First-principles data

- CdAg2GeS4 (Pna21), p-type carriers: r2SCAN + spin-orbit coupling (remark: The undoped crystal's own electrons and holes change the coefficient by 10 μV/K or more up to 10¹⁸ per cm³ at 900 K, and the second set's often at heavier doping and lower temperature too. Those values hang on the gap, and on giving electrons and holes the same relaxation time. r2SCAN usually makes a gap too narrow. HSE06 gives these bands a gap of 2.00 eV) Seebeck coefficient at 900 K (doping 1e+18 per cm³) 751 μV/K, Seebeck coefficient at 900 K (doping 1e+19 per cm³) 563 μV/K, Seebeck coefficient at 900 K (doping 1e+20 per cm³) 366 μV/K, Seebeck coefficient at 900 K (doping 1e+21 per cm³) 177 μV/K
- Mn2MgSi4O12 (C2): r2SCAN+U and HSE06 elastic constant (C44) 71.1 GPa, elastic constant (C55) 70.5 GPa, elastic constant (C66) 77.0 GPa, elastic constant (C15) 13.1 GPa, elastic constant (C25) 4.8 GPa, elastic constant (C35) -3.2 GPa
- Ga2NiSe4 (P-3m1): r2SCAN+rVV10 and PBEsol+U electronic permittivity 8.98, ionic permittivity 2.12, refractive index 3.00, birefringence 0.306, reflectance below the gap 0.250, electronic polarisability 27.3 Å³ per formula unit
- SnZn2SiAs4 (I-4): r²SCAN (remark: signs depend on the cell's orientation) ions' part of the Pockels coefficient (r41) -0.59 pm/V, ions' part of the Pockels coefficient (r63) -0.62 pm/V, ions' part of the Pockels coefficient (r51) -0.04 pm/V, ions' part of the Pockels coefficient (r13) -0.13 pm/V
- Pd4Zr3Sb4 (I-42m): r²SCAN (remark: signs depend on the cell's orientation) Pockels coefficient (r41) 1.00 pm/V, Pockels coefficient (r63) 0.98 pm/V
- HgCu2SiTeS3 (Cm): r²SCAN highest phonon frequency 497 cm-1, highest longitudinal phonon frequency at gamma 497 cm-1, mean phonon frequency 192 cm-1, Debye temperature of the mean phonon frequency 368 K, widest phonon gap 84 cm-1, zero point energy 35.6 meV/atom
- gallium monotelluride (R-3m): r2SCAN + spin-orbit coupling (remark: The undoped crystal's own electrons and holes change the coefficient by 10 μV/K or more up to 10¹⁸ per cm³ at 600 K and up to 10¹⁹ at 900 K, and the second set's often at heavier doping and lower temperature too. Those values, of which some even have their sign reversed, hang on the gap, and on giving electrons and holes the same relaxation time. r2SCAN usually makes a gap too narrow. HSE06 gives these bands a gap of 0.70 eV) undoped conductivity over relaxation time (a, 300 K) 0.0011 ×10¹⁸ per Ω m s, undoped conductivity over relaxation time (a, 600 K) 0.10 ×10¹⁸ per Ω m s, undoped conductivity over relaxation time (a, 900 K) 0.59 ×10¹⁸ per Ω m s, undoped conductivity over relaxation time (c, 300 K) 0.0026 ×10¹⁸ per Ω m s, undoped conductivity over relaxation time (c, 600 K) 0.21 ×10¹⁸ per Ω m s, undoped conductivity over relaxation time (c, 900 K) 1.1 ×10¹⁸ per Ω m s
- InLaTe2 (Amm2): r2SCAN+rVV10 isochoric specific heat at 298 K 0.192 J/(g K)
- copper monoxide (P42/mmc): PBEsol+U (remark: without LO-TO splitting) top optical phonon 618 cm-1; vs lab value: CuO (monoclinic tenorite, C2/c): highest zone-centre phonon 633.5 cm⁻¹ (powder, in situ Raman)
- Mn3Hg2O8 (C2/m): r2SCAN+U mean phonon frequency (Hg) 90 cm-1, mean phonon frequency (Mn) 335 cm-1, mean phonon frequency (O) 451 cm-1
- L12 Mn3Ir (Pm-3m): r²SCAN site moments (Ir) 0.14 μB
- TiInCuS4 (Imma), p-type carriers: HSE06 + spin-orbit coupling highest power factor over relaxation time (with a coefficient of at least 100 microvolt per K, 300 K) 14 ×10¹⁰ W/(m K² s)
- BiAuSr2 (Fm-3m): r2SCAN and r2SCAN+rVV10 highest polar longitudinal frequency 123 cm-1
- monoclinic praseodymium aluminium borate: r²SCAN highest phonon frequency 1488 cm-1, highest longitudinal phonon frequency at gamma 1488 cm-1, mean phonon frequency 579 cm-1, Debye temperature of the mean phonon frequency 1111 K, widest phonon gap 164 cm-1, zero point energy 107.8 meV/atom
- VTa2Mg2O8 (C2/c), at 300 K: r2SCAN+U frequency below which heat is carried (50%) 55 cm-1, frequency below which heat is carried (90%) 220 cm-1
- orthorhombic barium difluoride, conduction electrons: r2SCAN + spin-orbit coupling highest power factor over relaxation time (300 K) 4.2 ×10¹⁰ W/(m K² s), highest power factor over relaxation time (600 K) 14 ×10¹⁰ W/(m K² s), highest power factor over relaxation time (900 K) 27 ×10¹⁰ W/(m K² s)